DFT results

rhombohedral GaIn3O6 [R3, rhombohedral] by DFT-LDA (remark: doubtful) → harmonic mean of the directional hole effective masses 1.706 m_e
monoclinic Ta3VSe10 [Pm, monoclinic] by DFT-LDA → heat of formation -0.35 eV atom⁻¹
rock-salt AlAs [Fm-3m] by DFT (PBE) → mean atomic volume 18.6 Å³/atom; vs observed: AlAs (F-43m): volume = 22.67 Å³/atom (diffraction)
V3Sb2Se3 [P-62m] by DFT-LDA → density of states N(E) averaged over approximately E_F ± 0.2 eV 0.798 states/eV per atom, spin polarization near the Fermi level 53.14 %, largest single-site spin moment (m_max) 1.453 μ_B
pyrite-type SiO2, at p = 8 GPa by BKS (force field) → mean atomic volume 7.0 Å³/atom; vs observed: SiO2 (P3121) at ambient pressure: volume = 12.62 Å³/atom (diffraction)
hexagonal MgZnO2 [P-6m2, hexagonal], under biaxial strain of -2.25% in the (10-10) plane by SevenNet-l3i5+D3(BJ) (machine-learned potential) → mean atomic volume 11.1 Å³/atom
Pb4SnSeTe4 [P4mm] by rev-vdW-DF2 → heat of formation -0.21 eV atom⁻¹
cubic RuRh [Pm-3m, cubic] by SevenNet-0 (machine-learned potential) → mean atomic volume 14.0 Å³/atom
tetragonal YSc2AlN4 [I4/mmm, tetragonal] by LAK (remark: doubtful: it includes the strain energy of another functional's geometry) → heat of formation -1.66 eV atom⁻¹
tetragonal BaSrZr2O6 [P4/mmm, tetragonal], at p = 3 GPa by PET-MAD-S 1.6 (machine-learned potential) → mean atomic volume 14.3 Å³/atom
orthorhombic CuHfTiP3 [Pmm2, orthorhombic] by DFT (PBEsol) → heat of formation -0.79 eV atom⁻¹
B5P3Sb2 [R3m] by DFT (PBEsol) → heat of formation 0.04 eV atom⁻¹
δ′-NbN [P63/mmc] by DFT (PBEsol) (remark: doubtful: it includes the strain energy of another functional's geometry) → energy relative to the rock-salt phase -13.28 meV per atom
rocksalt MgS by r2SCAN meta-GGA → harmonic mean of the directional hole effective masses 0.526 m_e, melting temperature T_m 2080 K; vs observed: melting point = 2226 °C, or 2499 K
orthorhombic TiVSi4 [Amm2, orthorhombic], under biaxial strain of -1.2% in the (010) plane by DFT (PBEsol) → longest Si bond length in the first coordination shell 3.035 Å, perpendicular strain ε_⊥ along the (010) normal 0.981 %
tetragonal Ba2HfPbO6 [P4/mmm, tetragonal], -2.4% strain applied along the [001] axis by r2SCAN+SOC → electron effective mass m* 0.23 m_e
hexagonal Sr5Co5In [P-6m2, hexagonal] by DFT (PBE) → magnetic moment 0.60 μB/atom
Ge2NBr [Pmn21] by DFT-LDA → shear modulus (VRH average) 23.20 GPa, modulus of elasticity (Hill average) 56.97 GPa, Hill-averaged Poisson ratio 0.228
monoclinic Ga4N3As [Cm, monoclinic] by DFT (PBE) → mean atomic volume 14.4 Å³/atom
SnSSe [Cm], -0.8% biaxial strain in the (001) plane by PBE+D3(BJ) → computed min. direct gap 0.878 eV
rhombohedral B2NAs [R3m, rhombohedral], fixed B2NP cell by DFT (PBE) → average nearest-neighbor distance 1.670 Å, mean As-site bond distance (CN = 4) 1.917 Å
HgZnS2 [P3m1] by PET-OMat-S (machine-learned potential) → lowest Γ-point phonon frequency excluding acoustic modes (imaginary reported as negative) 16.48 cm^-1
rhombohedral NaPF6 [R-3, rhombohedral] by DFT-LDA → C33 71.28 GPa, C44 26.60 GPa, Hill-averaged Poisson ratio 0.321, longitudinal acoustic velocity (polycrystalline average) 4.618 km/s, speed of sound (shear waves, polycrystal) 2.369 km/s, elastic Debye temperature θ_D 359.9 K
monoclinic WMo3Se3Te5 [Pm, monoclinic], under biaxial strain of +1.5% in the (001) plane by DFT-LDA → density of states N(E) averaged over approximately E_F ± 0.4 eV 0.342 states/eV per atom